Calculated properties

SrCrF6 (P312) / PBEsol+SOC / maximum atom-resolved spin moment 1.898 μB / magnitude of the largest atomic orbital magnetic moment 0.190 μB
MnFeAl<sub>4</sub> (P4/mmm) / HSE06 / maximum atom-resolved spin moment 1.534 μB
Cu2FeBr4 (I-42m) / r²SCAN+rVV10 / maximum atom-resolved spin moment 3.455 μB
CaReF<sub>6</sub> (R-3), +1% (11-20) biaxial strain / PBEsol / maximum atom-resolved spin moment 1.702 μB / strain energy E<sub>s</sub> 0.364 meV atom⁻¹ / mean in-plane stress (negative in compression) 0.496 GPa
VPt2Al (Fm-3m), on the lattice of VNi2Al / r2SCAN (remark: doubtful: two programs disagree under PBEsol) / maximum atom-resolved spin moment 1.796 μB
rhombohedral perovskite LaCrO3 / PBEsol+SOC (remark: not the ground state) / maximum atom-resolved spin moment 2.680 μB / magnitude of the largest atomic orbital magnetic moment 0.031 μB; vs measured: LaCrO3 (Pnma): ordered moment = 2.49 μB (powder, for Cr, neutron diffraction)
OsHCl<sub>6</sub> (C2/m), external pressure of 2 GPa / r²SCAN+SOC / maximum atom-resolved spin moment 1.779 μB / magnitude of the largest atomic orbital magnetic moment 0.022 μB
CuCrO<sub>2</sub> (Cmcm), external pressure of 3 GPa / HSE06 / maximum atom-resolved spin moment 2.830 μB; vs measured: CuCrO2 (R-3m) at ambient pressure: ordered moment = 2.8 μB (single crystal, for Cr, 5 K, neutron diffraction)